First-principles data

With MACE-MPA-0 (machine-learned potential), we obtain for hexagonal In3Cl2I (P-6m2, #187) an atomic volume of 37.5 A^3/atom. With GGA-PBEsol, we obtain for trigonal WVN2 (P-3m1, #164) a density of states within about 0.2 eV of the Fermi energy of 0.486 states/eV per atom and an average band velocity magnitude at EF of 5.062 10⁵ m/s. With SCAN, we obtain for tetragonal Cu4BN2Cl (P4/mmm, #123) an atomic volume of 12.1 A^3/atom. With PET-MAD-S 1.6 (machine-learned potential), we obtain for GaAl2N3 (P3m1) a bulk modulus B of 195 GPa. With rev-vdW-DF2, we obtain for monoclinic Al2PCl2Br (P2/m, #10) a harmonic average of the effective mass of holes over crystal directions of 1.229 m_0. With GGA-PBEsol, we obtain for tetragonal ordered PbZr0.5Ti0.5O3 (P4mm, #99) a GH of 45.49 GPa, an E_Hill of 120.4 GPa, an energy relative to the Cm phase of -7.79 meV/atom, a Hill-averaged Poisson ratio of 0.323 and an isotropic aggregate VP of 4.674 km/s. In the lab, PbZr0.5Ti0.5O3 (alloy) shows a shear modulus of 30 GPa (ceramic, sample possibly porous). Calculations on hexagonal GaAuSc (P6_3mc, #186) with GGA-PBE yield an atomic volume of 18.6 A^3/atom. Calculations on zinc-blende gallium arsenide (F-43m, #216) (under biaxial strain of -1% in the (110) plane) with PBE+D4 yield an atomic volume of 22.6 A^3/atom. Experimentally, unstrained GaAs (F-43m) has a volume of 22.59 Å³/atom (diffraction). With PET-OMat-S (machine-learned potential), we obtain for orthorhombic RhPdCoFe (Pmmm, #47) a GH of 80.79 GPa, an E_Hill of 205.1 GPa, a Hill-averaged Poisson ratio of 0.269, an isotropic aggregate VP of 5.027 km/s, a polycrystalline shear wave velocity of 2.825 km/s and an elastic-constant Debye temperature TD of 395.1 K. With GGA-PBEsol, we obtain for orthorhombic TaSi2CGe2 (Imm2, #44) a mass per unit volume of 6.242 g/cm^3, an average nearest-neighbour interatomic distance of 2.167 Å, an a-axis lattice constant of 3.081 Å, a b lattice parameter of 3.887 Å, a c-axis lattice parameter of 17.52 Å and an average distance from the Ta site to its 2 nearest neighbors of 2.093 Å. With RPBE, we obtain for a nanosheet of SnZrS4 an EA of 6.14 eV. With PET-OMAD-S (machine-learned potential), we obtain for trigonal GeHfCSn (P3m1, #156) a GH of 41.43 GPa, an E_Hill of 109.1 GPa, a stiffness matrix element C11 of 145.8 GPa, a stiffness matrix element C12 of 65.32 GPa, a stiffness matrix element C13 of 65.12 GPa and a stiffness matrix element C33 of 229.8 GPa. Calculations on monoclinic PdCs2I2F4 (C2/m, #12) (+1% [010] uniaxial strain) with HSE06@PBE yield a calculated band gap of 1.30 eV. Calculations on tetragonal lithium hydroxide (P4/nmm, #129) (+1.5% [100] uniaxial strain) with GW (G₀W₀@PBE) yield a calculated minimum direct energy gap of 7.451 eV. With PET-OMAD-S (machine-learned potential), we obtain for HfTa5C6 (P-3m1) a GH of 163.8 GPa, an E_Hill of 414.4 GPa, a stiffness matrix element C11 of 502.2 GPa, a stiffness matrix element C12 of 166.5 GPa, a stiffness matrix element C13 of 216.5 GPa and a stiffness matrix element C33 of 446.7 GPa. Calculations on a sheet of AlI3 (+3% biaxial strain in its plane) with r²SCAN+D3(BJ) yield a VBM depth below vacuum of 6.69 eV. Calculations on orthorhombic perovskite rubidium niobate (+1.2% [001] uniaxial strain) with GGA-PBEsol (remark: without LO-TO splitting) yield a top zone-centre optical mode of 612 cm^-1. With PET-OMAD-S (machine-learned potential), we obtain for Mg3Zn3S5Se (P3m1) (remark: without LO-TO splitting) a top zone-centre optical mode of 367 cm^-1. Calculations on a nanosheet of tin disulfide with GGA-PBE yield an EA of 5.23 eV. With rev-vdW-DF2, we obtain for TaWS4 (P-6m2) a density of states within about 0.2 eV of the Fermi energy of 0.395 states/eV per atom. With DFT-LDA, we obtain for cubic ScNaCs2Br6 (Fm-3m, #225) (constrained to the Cs2NaScI6 lattice) a calculated band gap of 3.06 eV. Calculations on tetragonal Mn2Sc2Ca4O11 (P4/mmm, #123) with GGA-PBE (remark: not the ground state) yield a mass per unit volume of 3.841 g/cm^3, an average nearest-neighbour interatomic distance of 2.054 Å, an a-axis lattice constant of 5.533 Å, a c-axis lattice parameter of 7.571 Å and an average distance from the Sc site to its 5 nearest neighbors of 1.991 Å. With WC, we obtain for tetragonal ordered Hf0.75Zr0.25O2 (P-4m2, #115) (remark: doubtful) a harmonic average of the effective mass of holes over crystal directions of 1.238 m_0. Calculations on trigonal ordered CdSe0.5Te0.5 (P3m1, #156) with bond-order (force field) yield an atomic volume of 30.7 A^3/atom.